DFT results

HgSnSeTe (P4/mmm, #123) | LDA | N(E) within ~0.2 eV of EF: 0.344 states/eV per atom | average Fermi velocity: 7.222 10⁵ m/s
GeSiCSn (P3m1, #156), -1% equibiaxial strain in (0001) | PBEsol | strain perpendicular to the (0001) plane: 0.298 %
SiGe (I-4m2) | PW91 | N(E) within ~0.2 eV of EF: 0.379 states/eV per atom | average Fermi velocity: 13.17 10⁵ m/s
MgZrAs2 (R-3m) | rSCAN | N(E) within ~0.2 eV of EF: 0.171 states/eV per atom | average Fermi velocity: 5.973 10⁵ m/s
Heusler Co₂MnSi (Fm3̄m, #225), strained +6.75% in shear between [110] and [001] | PBEsol | theoretical electronic band gap: 0.0 eV [experiment: unstrained Co2MnSi (full-Heusler, Fm-3m): band gap 0 eV (metallic, no gap)]
Co2IrNiAs2 (P-62m), +1% biaxial strain in the (0001) plane | MACE-MPA-0 (machine-learned potential) (remark: doubtful: it relaxed to a cell whose proportions differ from the given one's by over 8%) | strain energy per atom: 1.678 meV/atom | mean in-plane stress σ∥ (positive = tensile): 1.947 GPa
rock-salt NaCl (Fm-3m) | PBEsol | total (electronic + ionic) dielectric constant: 6 [experiment: static permittivity 5.62 (static)]
ordered AlAs₀.₅Sb₀.₅ (R3m, #160), +1.5% biaxial (0001) strain at constant perpendicular cell length | PW91 | theoretical lowest direct bandgap: 0.270 eV
SC16 GaAs (Pa-3) | PET-OMAD-S (machine-learned potential) | volume: 21 A^3/atom [experiment: GaAs (F-43m): volume 22.59 Å³/atom (diffraction)]
MoSeS (P-3m1) | r²SCAN+D3(BJ) | volume: 19 A^3/atom
MoZrCN (P4/mmm, #123), fixed HfZrCN cell | PBEsol | average nearest-neighbor distance: 2.290 Å | average of the 6 shortest interatomic distances from the Mo site: 2.290 Å
CdCuO₂ (R3m, #160) | r²SCAN | N(E) within ~0.2 eV of EF: 0.610 states/eV per atom | average Fermi velocity: 1.824 10⁵ m/s | near-EF spin polarization: -91.94 % | maximum site-projected spin moment: 0.603 μB
Sc4CdAs4S (R3m) | PBE | formation energy per atom: -0.8 eV/atom
Cd2SnSiO6 (R3), on the lattice of Mg2SnSiO6 | PBEsol | average nearest-neighbor distance: 1.844 Å | average of the 6 shortest interatomic distances from the Cd site: 2.206 Å
moschelite (HgI) (I4/mmm), at 3 GPa | LDA | harmonic average of the effective mass of holes over crystal directions: 0.332 mₑ
rutile VO2 (P42/mnm), +2% uniaxial strain along [100] | LDA | magnetic moment per atom: 0.3 Bohr magnetons per atom
zinc-blende HfN, +2.4% equibiaxial strain in (001) | PW91 | volume: 15 A^3/atom [experiment: unstrained HfN (Fm-3m): volume 11.53 Å³/atom (diffraction)]
In2BrI (Cm) | LDA | min. Br–1NN distance: 2.981 Å | maximum distance from Br to its first-shell neighbors: 3.255 Å
C15 Pt₂La (Fd3̄m, #227) | PBEsol | volume: 19 A^3/atom [experiment: volume 19.43 Å³/atom (diffraction)]
LiRuP (P6̄2m, #189) | PBEsol | density ρ: 6.225 g/cm³ | average nearest-neighbor distance: 2.372 Å | a: 6.291 Å | average of the 11 shortest interatomic distances from the Li site: 2.619 Å
W4Se5Te3 (Cm), +3.6% shear strain between [100] and [010] | PBE+D3(BJ) | average nearest-neighbor distance: 2.582 Å | min. Se–1NN distance: 2.530 Å | maximum distance from Se to its first-shell neighbors: 2.559 Å
Ba₂ZrTiO₆ (Pmm2, #25), ε_[100] = -1.6%, uniaxial | rigid-ion Morse (force field) (remark: doubtful) | strain energy per atom: 3.038 meV/atom | uniaxial tensile stress (negative in compression): -4.506 GPa
NiSi (Pmmn), +2.4% uniaxial strain along [010] | r²SCAN | volume: 11 A^3/atom [experiment: unstrained NiSi (Pnma): volume 12.09 Å³/atom (diffraction)]
ordered Mg₀.₅Zn₀.₅Cl₂ (C2/m, #12), +0.8% equibiaxial strain in (100) | PBE+D3(BJ) (remark: doubtful) | harmonic average of the effective mass of holes over crystal directions: 1.377 mₑ
Zn4SSe2Te (Pmm2), +2% uniaxial strain along [100] | MACE-MPA-0 (machine-learned potential) | volume: 24 A^3/atom
FeCoF₄ (Cmmm, #65) | PBE | a: 6.690 Å | b lattice parameter: 6.795 Å | c lattice constant: 3.233 Å | density ρ: 4.312 g/cm³ | average nearest-neighbor distance: 2.023 Å
HgVSe₂S, 2D slab, fixed HgPSe₂S cell | PBEsol (remark: doubtful) | harmonic average of the effective mass of holes over crystal directions: 4.705 mₑ
simple cubic Bi | AM05 | volume: 34 A^3/atom [experiment: Bi (R-3m): volume 35.38 Å³/atom (diffraction)]
BaAl₂SnO₆ (I4̄2m, #121) | r²SCAN | volume: 11 A^3/atom
Nb₂WCrN₄ (Fmm2, #42) | optB88-vdW | N(E) within ~0.4 eV of EF: 0.327 states/eV per atom | near-EF spin polarization: 28.88 % | maximum site-projected spin moment: 1.381 μB
ordered Ge₀.₂₅Si₀.₇₅O₂ (C2/m, #12) | GW (G₀W₀@PBE) | theoretical lowest direct bandgap: 6.591 eV
Ag₂Li₂Ta₃NbO₁₂ (R3, #146), +1.6% equibiaxial strain in (0001) | PBE | theoretical lowest direct bandgap: 2.179 eV